{"formula": "alpha-Si3N4", "sg": "P31c", "case": "+4.5% biaxial strain in the (11-20) plane", "xc": "r²SCAN", "volume per atom [Å3/atom]": 11.1, "measured": "unstrained Si3N4 (P31c): volume 10.49 Å³/atom (diffraction)"}
{"formula": "Al3GaSb2Bi2", "sg": "Fmm2, #42", "xc": "r²SCAN", "volume per atom [Å3/atom]": 30.7}
{"formula": "ZnRb4As2", "sg": "R-3m, #166", "xc": "PET-MAD-S 1.6 (machine-learned potential)", "volume per atom [Å3/atom]": 40.8}
{"formula": "KRbSe6", "sg": "C2/m, #12", "xc": "GGA-PBEsol", "volume per atom [Å3/atom]": 30.0}
{"formula": "In4PN2Sb", "sg": "P-4m2, #115", "xc": "HSE", "volume per atom [Å3/atom]": 21.9}
{"formula": "Tl2In3P3S3", "sg": "Pm", "xc": "r²SCAN", "volume per atom [Å3/atom]": 27.5}
{"formula": "Co2TaSb2", "sg": "P-3m1, #164", "xc": "MS0", "volume per atom [Å3/atom]": 20.0}
{"formula": "Zn3HgTe4", "sg": "R3m, #160", "xc": "r²SCAN", "volume per atom [Å3/atom]": 30.2}
{"formula": "MgHe2TiF6", "sg": "Fm-3m", "xc": "r²SCAN", "volume per atom [Å3/atom]": 11.5}
{"formula": "Zr2N2O", "sg": "C2/m, #12", "xc": "r2SCANh", "volume per atom [Å3/atom]": 14.7}
{"formula": "CaOF", "sg": "C2/m, #12", "xc": "N12", "volume per atom [Å3/atom]": 12.8}
{"formula": "Al5PAs2Sb2", "sg": "Imm2, #44", "xc": "r²SCAN", "volume per atom [Å3/atom]": 24.8}
{"formula": "Sn2Zn4CdMg5", "sg": "I4/mmm, #139", "case": "+0.8% biaxial strain parallel to (001)", "xc": "r2SCAN+D3(BJ)", "volume per atom [Å3/atom]": 19.1}
{"formula": "Au3AgTa4Zr4", "sg": "I4mm, #107", "xc": "SOGGA", "volume per atom [Å3/atom]": 18.5}
{"formula": "AlNiCo2", "sg": "P4/mmm, #123", "xc": "MEAM (force field)", "volume per atom [Å3/atom]": 11.7}
{"formula": "Sn2CaSr3O8", "sg": "Pm, #6", "xc": "GGA-PBEsol", "volume per atom [Å3/atom]": 14.2}
{"formula": "Cu4ZrMg", "sg": "F-43m, #216", "xc": "r²SCAN", "volume per atom [Å3/atom]": 14.3}
{"formula": "Ti5In", "sg": "P4/mmm", "xc": "r²SCAN", "volume per atom [Å3/atom]": 17.9}
{"formula": "PtAlSi", "sg": "F-43m", "xc": "vdW-DF-cx", "volume per atom [Å3/atom]": 16.5}
{"formula": "ScLu3B8", "sg": "P6/mmm, #191", "case": "-1% biaxial strain parallel to (11-20)", "xc": "HSE", "volume per atom [Å3/atom]": 10.7}
{"formula": "Ca4CsAs3", "sg": "P4/mmm, #123", "xc": "PET-OMAD-S (machine-learned potential)", "volume per atom [Å3/atom]": 34.5}
{"formula": "fluorite-type NiSi2", "xc": "r²SCAN", "volume per atom [Å3/atom]": 13.0, "measured": "volume 13.17 Å³/atom (diffraction)"}
{"formula": "Ca3Sn2PbTe6", "sg": "C2/m", "xc": "PET-OMAD-S (machine-learned potential)", "volume per atom [Å3/atom]": 31.7}
{"formula": "Nb6TiZr2", "sg": "Fmmm, #69", "case": "at 3 GPa", "xc": "GGA-PBEsol", "volume per atom [Å3/atom]": 18.0}
{"formula": "MgIn2", "sg": "R32", "xc": "vdW-DF-cx", "volume per atom [Å3/atom]": 24.2}
{"formula": "Ag3Au5", "sg": "Amm2", "xc": "EAM (force field)", "volume per atom [Å3/atom]": 16.9}
{"formula": "Ti6In2N", "sg": "P4/mmm", "xc": "MACE-MPA-0 (machine-learned potential)", "volume per atom [Å3/atom]": 16.4}
{"formula": "Pb3GeS3Se", "sg": "Pmmm, #47", "xc": "mBEEF", "volume per atom [Å3/atom]": 25.9}
{"formula": "FeCoSn4", "sg": "I422", "xc": "PET-OMat-S (machine-learned potential)", "volume per atom [Å3/atom]": 19.0}
{"formula": "GaIn4As4Sb", "sg": "I-4m2, #119", "case": "-0.75% biaxial strain parallel to (001)", "xc": "GGA-PBEsol", "volume per atom [Å3/atom]": 28.0}
{"formula": "Mg3Ir2PtIn3", "sg": "P-62m", "xc": "GGA-PBEsol", "volume per atom [Å3/atom]": 17.4}
{"formula": "CdPdInBa", "sg": "R3m, #160", "xc": "GAM", "volume per atom [Å3/atom]": 30.7}